Ca2FeSbO6 (P21/m), +1.5% biaxial strain in the (100) plane by MACE-MPA-0 (machine-learned potential) (remark: not the ground state) => volume per atom 12.3 Å³/atom
Cd4 Hg2 S5 Te1 (P3m1) by Stillinger-Weber (force field) => elastic modulus C44 27.88 GPa, isotropic Poisson ratio (VRH) 0.282, longitudinal sound velocity vl (polycrystalline) 4.078 km s⁻¹, aggregate shear-wave velocity VS 2.248 km s⁻¹, elastic Debye temperature θD 251.2 K
Hf1 O4 Sn1 (P-42_1m), +1.5% uniaxial strain along [110] by r2SCAN+rVV10 => hole conductivity effective mass (directional harmonic mean) 1.704 m₀
H1 V2 (C222), -0.8% biaxial strain in the (100) plane by r2SCAN meta-GGA => N(E) within ~0.2 eV of EF 0.629 states/eV per atom, mean Fermi velocity ⟨vF⟩ 3.486 10⁵ m/s, elastic strain energy 1.354 meV/atom, ⟨σ∥⟩ (tension positive) -2.908 GPa
Al2 O6 Sc1 Y1 (P-3m1), at 2.5 GPa by GGA-PBEsol => hole conductivity effective mass (directional harmonic mean) 1.157 m₀
Sn2Si3Ge5 (I-4m2), +2.4% biaxial strain in the (001) plane by GFN1-xTB (tight binding) => volume per atom 25.3 Å³/atom
D022 TaAl3, -1% uniaxial strain along [001] by vdW-DF-C09 => N(E) within ~0.2 eV of EF 0.152 states/eV per atom, mean Fermi velocity ⟨vF⟩ 3.410 10⁵ m/s, elastic strain energy 1.335 meV/atom, σ (uniaxial, tension positive) -2.702 GPa
1T-TiSe2 (P-3m1), -1% biaxial strain in the (0001) plane by r2SCAN meta-GGA => N(E) within ~0.2 eV of EF 0.243 states/eV per atom, mean Fermi velocity ⟨vF⟩ 3.595 10⁵ m/s
In1 N4 Sc3 (Cmmm) by MACE-MPA-0+D3(BJ) (machine-learned potential) => ΔEf -1.56 eV atom⁻¹
Ag1 Cr2 Li3 O6 (C2/m) by PBE+U => largest local magnetic moment (spin contribution) 2.240 μ_B
Mo2 S8 Sn1 Ti1 (C2/m) by BLYP => N(E) within ~0.4 eV of EF 0.512 states/eV per atom
Co2Al5 (P63/mmc), +0.8% biaxial strain in the (0001) plane by GGA-PBEsol => N(E) within ~0.4 eV of EF 0.283 states/eV per atom, elastic strain energy 1.529 meV/atom, ⟨σ∥⟩ (tension positive) 2.334 GPa
C4 Ge1 Sn1 V4 (P3m1) by r2SCAN meta-GGA => ΔEf 0.15 eV atom⁻¹
Al1 In1 O6 Zn3 (R3m), at 7.5 GPa by GGA-PBEsol => volume per atom 11.3 Å³/atom
Na2In2S3 (C2/m) by GGA-PBE => shortest In–neighbor distance in the first coordination shell 2.536 angstrom, longest In bond length in the first coordination shell 2.767 angstrom
Nb1 O6 Sr2 Zr1 (P4/mmm) by MACE-MPA-0 (machine-learned potential) => bulk modulus 159 GPa
HfSSe (P-3m1) by PBE+D3(BJ) => volume per atom 22.8 Å³/atom
CdZnIn4O8 (F-43m) by SevenNet-l3i5 (machine-learned potential) => ΔEf -1.48 eV atom⁻¹
KNbO3 (Pm-3m), -2.25% biaxial strain in the (110) plane, other dimensions held by GGA-PBE => lowest zone-center optical phonon frequency (negative if imaginary) -187.2 1/cm
H2 Li1 Ni1 (P4/mmm), at 10 GPa by r2SCAN meta-GGA => cell parameter a 3.138 angstrom, cell parameter along the c axis 2.594 angstrom, ρ 4.398 g/cm³, average nearest-neighbor distance ⟨dNN⟩ 1.686 angstrom, average of the 4 shortest interatomic distances from the Ni site 1.569 angstrom
Ni3 Te2 (P2_1/m), +1% biaxial strain in the (001) plane by GGA-PBEsol => N(E) within ~0.2 eV of EF 0.826 states/eV per atom, elastic strain energy 1.553 meV/atom, ⟨σ∥⟩ (tension positive) 1.597 GPa
Ge2 Ni1 Pd1 (P2_1/m), +3% biaxial strain in the (001) plane by GGA-PBEsol => longest Ni bond length in the first coordination shell 2.969 angstrom, strain perpendicular to the (001) plane -3.612 %
B8 Fe1 Mn1 (P2/m) by GGA-PBEsol => N(E) within ~0.2 eV of EF 0.192 states/eV per atom, degree of spin polarisation around EF -9.52 %, largest local magnetic moment (spin contribution) 0.530 μ_B
N1 V1 (Fm-3m) by GGA-PBE => volume per atom 8.8 Å³/atom; vs measured: volume 8.77 Å³/atom (diffraction)